Formula; Symmetry; Case; Method; Remark; Result; observed
SnIn2Cu4; R-3m; at 12 GPa; r2SCAN meta-GGA; -; "a 3.002 Å; ρ_calc 9.246 g cm⁻³; mean nearest-neighbour (NN) spacing 2.595 Å; shortest Cu nearest-neighbour distance 2.408 Å; maximum distance from Cu to its first-shell neighbors 2.678 Å; ΔV/V0 -11.86 %"; -
In6AuNiCoPd; Pm; +1.5% biaxial strain in the (001) plane; r2SCAN meta-GGA; -; "maximum distance from In to its first-shell neighbors 3.439 Å; lattice strain Δd/d0 of the (001) planes -1.305 %"; -
PtPdMn4; Amm2; on the lattice of Mn4PdNi; r2SCAN meta-GGA; doubtful; calculated VBM–CBM gap 0.00 eV; -
Pb4AsSbBr2; P2/m; -; r2SCAN meta-GGA; -; volume 32.5 Å^3/atom; -
Ag2GeS3; Cc; -; r2SCAN meta-GGA; -; "a 6.733 Å; cell length b 12.36 Å; lattice parameter c 6.638 Å; ρ_calc 4.800 g cm⁻³; mean nearest-neighbour (NN) spacing 2.308 Å; angle β between the conventional lattice vectors a and c 105.5 °"; Ag2GeS3 (orthorhombic, Cmc21): density = 4.82 g/cm³ (experimental)
ordered MgCd0.25Hg0.75LaIn; P-43m; on the lattice of Mg4La4Zn3CdIn4; GGA-PBEsol; -; compression modulus 69 GPa; -
ordered Pd3In0.5Al0.25Ga0.25; I4/mmm; on the lattice of Ni12In2AlGa; r2SCAN meta-GGA; -; electronic density of states near the Fermi level (within about 0.4 eV) 0.554 states/eV per atom; -
Ni3FeBa2P8; P-4m2; -; r2SCAN meta-GGA; -; net spin moment 0.12 μB/atom; -
AlB2; P6/mmm; -; MS1; -; electronic density of states near the Fermi level (within about 0.2 eV) 0.127 states/eV per atom; -
PbN3Cl; P21/m; -; evGW0@PBEsol; -; "onset energy of strong light absorption (abs. coeff. 10/μm) 4.298 eV; R(589 nm) 15.38 %; refractive index n (λ = 589 nm) 2.290; optical extinction coefficient at a wavelength of 589 nm 0.000; refractive index n (λ = 193 nm) 2.173; optical extinction coefficient at a wavelength of 193 nm 1.533"; -
Mo3GeSi5; I4mm; +2% biaxial strain in the (110) plane, other dimensions held; GGA-PBEsol; -; "electronic density of states near the Fermi level (within about 0.2 eV) 0.114 states/eV per atom; energy relative to the unstrained structure 17.72 meV/atom; average of the two in-plane principal stresses (tension taken as positive) 10.01 GPa"; -
BiInO3; Pna21; +0.75% biaxial strain in the (100) plane; r2SCAN meta-GGA; -; volume 14.3 Å^3/atom; unstrained BiInO3 (Pna21): volume = 13.99 Å³/atom (diffraction)
B2 TiNi; -; -; CHGNet 0.3.0 (machine-learned potential); -; volume 13.6 Å^3/atom; TiNi (P21/m): volume = 13.70 Å³/atom (diffraction)
C10H6As4Te4; Fmmm; -; SCAN+rVV10; -; calculated VBM–CBM gap 0.43 eV; -
Sc2O3; Pbca; -; GGA-PBEsol; -; static dielectric constant 23.1; Sc2O3 (phase not stated): static permittivity = 14 (single crystal, 298 K, 50 Hz to 50 kHz)
cubic double perovskite NbInPb2O6; -; -; MS0; -; calculated minimum vertical band gap 2.771 eV; -